We ran WC on Nb2CSb [R-3m, no. 166] and found that its calculated electronic band gap is 0.00 eV.

We ran hybrid DFT (HSE06) on InScN2 [Pmm2, no. 25] and found that its calculated electronic band gap is 2.51 eV.

Experimentally, unstrained SnHgCu2S4 (I-42m) has a band gap of 0.9 eV (powder, diffuse reflectance). We ran hybrid DFT (HSE06) on SnHgCu2S4 [I-42m, no. 121] (+2% strain along [110], no Poisson relaxation) and found that its calculated electronic band gap is 0.67 eV.

When InFeF6 [P-1] is calculated with DFT (LDA), the calculated electronic band gap is 1.32 eV.

We ran DFT-PBEsol on Ga3ScSe4Te2 [C2, no. 5] and found that its calculated electronic band gap is 0.00 eV.

We ran HISS on Ga4N3P [Cm, no. 8] and found that its calculated electronic band gap is 1.14 eV.

In experiments on unstrained SnSe (orthorhombic GeSe-type, Pnma), the band gap is 0.92 eV. We ran mBEEF on SnSe [P3m1, no. 156] (in the GeSe lattice) and found that its calculated electronic band gap is 0.00 eV.

When Sn3CdZnO8 [Cm, no. 8] (+1.5% strain along [010], no Poisson relaxation) is calculated with hybrid DFT (HSE06), the calculated electronic band gap is 2.91 eV.

We ran WC on ZnNbCu4 [F-43m] (on the lattice of MgNbCu4) and found that its calculated electronic band gap is 0.00 eV.

When YScN2 [Pmmn] (-0.75% biaxial strain in the (001) plane) is calculated with DFT-PBEsol, the calculated electronic band gap is 0.00 eV.

When VW4N5 [P-6m2, no. 187] is calculated with hybrid DFT (HSE06), the calculated electronic band gap is 0.00 eV.

We ran HISS on ZnNiNa2O4 [P2/m, no. 10] (uniaxially strained by +2.4% along [100]) (remark: doubtful) and found that its calculated electronic band gap is 1.79 eV.